DFT results

Calculations on B1 MgS (under biaxial strain of -1% in the (001) plane) with PBEsol yield a volume per atom of 17 Å³/atom. In the lab, unstrained MgS (Fm-3m) shows a volume of 17.61 Å³/atom (diffraction).
Calculations on Cd5ZnTe6 in C2/m with r²SCAN yield a volume per atom of 29 Å³/atom.
With PBEsol, we obtain for Sc2GaN3 in P-3m1 (-1.6% uniaxial strain along [11-20]) a volume per atom of 11 Å³/atom.
Calculations on lanthanum lead tin oxide (La2PbSnO6) in I4/m, tetragonal with MACE-MPA-0 (machine-learned potential) yield a volume per atom of 16 Å³/atom.